First-principles data

When lithium niobium tungsten oxide (Li₂₄Nb₇WO₃₂) in Cm is calculated with HSEsol, the volume is 9.0 Å³/atom.
We ran r2SCAN+U on barium manganese niobium oxide (Ba₂₄Mn₇NbO₄₀) in I4̄m2 and found that its volume is 17.5 Å³/atom.
When Sr₃Zr₄Sn(AsO₄)₈ in C2 (spin-unpolarized) is calculated with r2SCANh, the volume is 14.9 Å³/atom.
When Cu3PSe4 (Pmn21) is measured, the volume is 20.45 Å³/atom (diffraction). When Cu₃PSe₄ in Pmn2₁ is calculated with HSE06, the volume is 20.8 Å³/atom.
We ran r2SCAN on Hf2NbTl in P4/mmm and found that its volume is 21.1 Å³/atom.
In experiments on Ag2Nb4O11 (Cc), the volume is 12.12 Å³/atom (diffraction). When Ag2Nb4O11 in Cc is calculated with HSE06, the volume is 12.2 Å³/atom.
We ran r2SCAN on In₇Ga₈Al₁₆MoO₄₈ in C2 and found that its volume is 11.6 Å³/atom.
We ran r2SCAN on BaSr11V24O72 in Pm and found that its volume is 12.6 Å³/atom.
We ran r2SCAN on intermetallic ScZr₇ in Immm and found that its volume is 23.5 Å³/atom.
When tantalum germanide (Ta₅Ge₃) in P6₃/mcm is calculated with r2SCAN, the volume is 16.6 Å³/atom.
When manganese iridium silicide (MnIrSi) in Pnma is calculated with r2SCAN, the volume is 14.2 Å³/atom.
When Ge2Te3 in R-3m is calculated with r2SCAN+rVV10, the volume is 27.6 Å³/atom.
We ran r2SCAN+rVV10 on intermetallic Sr₂MgBi₂ in Cmc2₁ and found that its volume is 35.3 Å³/atom.
We ran r2SCAN on ZnBeSi₂N₄ in Pc and found that its volume is 9.3 Å³/atom.
In the lab, ScAu (Pm-3m) shows a volume of 19.14 Å³/atom (diffraction). When intermetallic ScAu in Pm3̄m is calculated with r2SCAN, the volume is 19.4 Å³/atom.
When In₂AsS in P4/mmm is calculated with r2SCAN+rVV10, the volume is 22.1 Å³/atom.